DFT results

In experiments on Cu3PSe4 (Pmn21), the optical gap is 1.4 eV (at room temperature, by diffuse reflectance, on a powder).
Task: estimate the hybrid DFT (HSE06) result for Cu3PSe4 (space group Pmn21) (remark: doubtful: the result may owe much to the strain of another method's geometry).
Answer: calculated direct band gap 1.133 eV

Q: What does PET-OMat-S+D3(BJ) (machine-learned potential) give for PtS4Zr (space group P2/m) (ε_[001] = +1%, uniaxial)?
A: The E_strain is 0.519 meV per atom and the uniaxial stress (tension positive) is 0.817 GPa.

Task: estimate the DFT (r2SCAN) result for ordered In1.5Ga0.5PBi (space group Amm2).
Answer: mean atomic volume 30.1 Å^3/atom

Experiment gives Ge0.9Sn0.1 (alloy, Fd-3m) a smallest direct gap of 0.53 eV (film, 59 nm, 82 K, photovoltage spectroscopy).
Task: estimate the hybrid DFT (HSE06) result for ordered Ge0.9Sn0.1 (space group I-4).
Answer: calculated direct band gap 0.533 eV

Task: estimate the PET-OMat-S (machine-learned potential) result for AsCe2Cl2I (space group P4mm) (ε_[001] = +1%, uniaxial).
Answer: mean atomic volume 26.9 Å^3/atom

Q: What does DFT-PBEsol give for Nb2RuIrO8 (space group Imm2) (+1.5% biaxial strain in the (001) plane, other dimensions held)?
A: The calculated energy band gap is 0.00 eV.

Task: estimate the hybrid DFT (HSE06) result for Ge2MoV2 (space group P4/mbm) (biaxial ε_∥ = -1%, (110) plane).
Answer: calculated energy band gap 0.00 eV

Q: What does DFT (r2SCAN) give for Ta7Mo (space group R-3m) (+1.2% uniaxial strain along [1-100])?
A: The mean atomic volume is 17.8 Å^3/atom.

Task: estimate the hybrid DFT (HSE06) result for CdMgS6Zn4 (space group P3m1).
Answer: calculated energy band gap 2.85 eV

Task: estimate the DFT (r2SCAN) result for Li2HgSnS2Te2 (space group Fmm2).
Answer: mean atomic volume 27.5 Å^3/atom

Task: estimate the HSEsol result for CsO4Rb2Tc (space group I-4).
Answer: mean atomic volume 21.8 Å^3/atom

Task: estimate the hybrid DFT (HSE06) result for Al4Co3 (space group I4/mmm) (+1.5% (001) biaxial strain, out-of-plane dimension fixed).
Answer: calculated energy band gap 0.00 eV

Q: What does DFT-PBEsol give for BaCaMg4P4 (space group Cmme) (remark: doubtful)?
A: The reciprocal of the direction-averaged inverse hole effective mass is 0.457 m_0.

Q: What does r2SCAN+D3(BJ) give for SeTeZr (space group C2/m)?
A: The mean atomic volume is 28.5 Å^3/atom.

Measurements on LuNiO3 (P21/c) find a volume of 10.31 Å³/atom (diffraction).
Task: estimate the DFT-PBEsol result for LuNiO3 (space group Pnma).
Answer: mean atomic volume 10.0 Å^3/atom

Task: estimate the DFT (LDA) result for InH3 (indium trihydride) (space group R-3c) (at p = 10 GPa).
Answer: density of states N(E) averaged over approximately E_F ± 0.2 eV 0.060 states/eV per atom